Simulation summary

[HSE03] RhNi4Al5 (P4/mmm), (110) surface, 8.2 Å film: calculated band gap E_g = 0.00 eV
[HISS] monoclinic KSnFI2 (P21/m): calculated band gap E_g = 3.60 eV
[MS-B86bl] Fe4Co3, (001) thin film, slab thickness ca. 10 Å, Miller indices {100} in the underlying cubic lattice, Cr substitution at the outermost Fe positions: calculated band gap E_g = 0.00 eV
[r²SCAN+SOC] tetragonal La2BiTe(101) (I41/amd), film thickness 11.6 Å: calculated band gap E_g = 0.00 eV
[HSE06+D3] monoclinic Sn2GeS2Se4 (C2/m), two-dimensional crystal, 2-layer-thick film (remark: doubtful: differences from other cells or methods may come from unequal k-meshes, smearings or other settings): calculated band gap E_g = 1.23 eV
[PBEsol] hexagonal CsRbY2Se4(11-20) (P-6m2), film thickness 10.4 Å: calculated band gap E_g = 1.72 eV
[LDA] orthorhombic Nb5Mo(010) (Cmmm), film thickness 6.8 Å: calculated band gap E_g = 0.00 eV
[HSE06] Ba4PbAt4, (001) thin film, thickness: approx. 11 Å, indexing: ordered cell, substitution: Cl for outermost At: calculated band gap E_g = 0.98 eV
[HSE06] monoclinic Ga3AlAs2Sb2(010) (Cm), film thickness 4.2 Å: calculated band gap E_g = 2.06 eV
[HSE06] tetragonal LaSc5Rh4(101) (P4/mmm), film thickness 12.6 Å: calculated band gap E_g = 0.00 eV
[HSE06] orthorhombic CdCl2 (Fdd2) (remark: doubtful: it relaxed to a cell whose proportions differ from the given one's by over 8%): calculated band gap E_g = 4.88 eV [observed: CdCl2 (R-3m): band gap = 6.4 eV (single crystal, near-normal-incidence reflectance)]
[DD-r²SCANH] monoclinic Te2P2S (C2/m): calculated band gap E_g = 0.66 eV
[HSE06] tetragonal RuIrCu(001) (P4/nmm), film thickness 10.8 Å: calculated band gap E_g = 0.00 eV
[HSE06] tetragonal BaPd4Ge4(001) (I4/m), film thickness 9.5 Å: calculated band gap E_g = 0.00 eV
[LDA] monoclinic Sr2SnS3 (C2/c): calculated band gap E_g = 1.64 eV
[HSE06] hexagonal LaIrSb(10-10) (P-62m), film thickness 12.9 Å: calculated band gap E_g = 0.00 eV